First-principles data

ZnTe, -0.5% biaxial strain parallel to (001) by WC -> volume 27.9 Å³ per atom [measured: unstrained ZnTe (F-43m): volume 28.22 Å³/atom (diffraction)]
Ga3Al3NP5 (Pmm2) by PBE (remark: doubtful) -> effective mass of electrons 0.24 m0
RhCo<sub>6</sub> (Cmcm, no. 63) by PBEsol -> crystal density 9.313 g cm⁻³, average nearest-neighbour interatomic distance 2.305 Å, a-axis lattice constant 7.238 Å, lattice parameter b 5.653 Å, unit cell dimension c 7.956 Å, avg. NN distance at the Rh site (10 neighbors) 2.445 Å
MnRuPt<sub>3</sub>Ni<sub>3</sub> (P4mm, no. 99), +1% biaxial strain parallel to (001) by PBE -> volume 13.6 Å³ per atom
SrPdZnGe2 (I-4m2), +3% uniaxial strain along [100] by PBE -> calculated bandgap 0.00 eV
MnFePd<sub>3</sub>Ni<sub>3</sub> (Amm2, no. 38), uniaxially strained by -0.75% along [010] by PBE -> volume 13.1 Å³ per atom
ordered PbS<sub>0.5</sub>Se<sub>0.5</sub> (C2/m, no. 12) by r2SCAN (remark: doubtful) -> orientationally averaged effective hole mass (harmonic average) 0.145 m0
CuInW<sub>2</sub>O<sub>8</sub> (C2/c, no. 15), -1.2% biaxial strain parallel to (100) by PBEsol -> orientationally averaged effective hole mass (harmonic average) 1.533 m0, elastic strain energy 2.431 meV atom⁻¹, average in-plane stress (tensile positive) -2.581 GPa
CoPt (Pm-3m) by LAK -> magnetization M 1.26 μB/atom [measured: CoPt (L1_0, P4/mmm): saturation moment per atom 0.95 μB (sample only partially ordered, neutron diffraction)]
smithsonite (ZnCO<sub>3</sub>), +1.5% biaxial strain parallel to (0001) by PBEsol -> frequency of the lowest Γ-point optical mode (negative values denote imaginary frequencies) 144.4 cm⁻¹, orientationally averaged electronic relative permittivity ε<sub>r</sub>,∞ 3.498, mean long-wavelength refractive index 1.870, refractive index difference n<sub>e</sub> − n<sub>o</sub> -0.270 [measured: unstrained ZnCO3 (R-3c): refractive index 1.7; unstrained ZnCO3 (smithsonite, R-3c): size of the birefringence 0.228 (at 589 nm)]
YInAlN<sub>3</sub> (P3m1, no. 156), -3% biaxial strain parallel to (0001) by MACE-MPA-0 (machine-learned potential) -> volume 11.6 Å³ per atom
SnPbO2 (Cmc21), +3% biaxial strain in the (001) plane by vdW-DF-C09 (remark: doubtful) -> orientationally averaged effective hole mass (harmonic average) 1.924 m0
LaAgTi<sub>2</sub>O<sub>6</sub> (P4/mmm, no. 123) by MACE-MPA-0 (machine-learned potential) -> bulk elastic modulus 193 GPa
PbSi<sub>5</sub>C<sub>4</sub>Ge<sub>2</sub> (Pmm2, no. 25) by PBEsol (remark: doubtful: it includes the strain energy of another functional's geometry) -> formation energy per atom 0.43 eV atom⁻¹
MgZn3SnO6 (R3m) by RPBE -> volume 12.7 Å³ per atom
ordered In<sub>0.75</sub>Ga<sub>0.25</sub>Te, sheet, with the lattice vectors of In<sub>3</sub>GaSe<sub>4</sub> by PBE (remark: doubtful) -> electron affinity χ 3.85 eV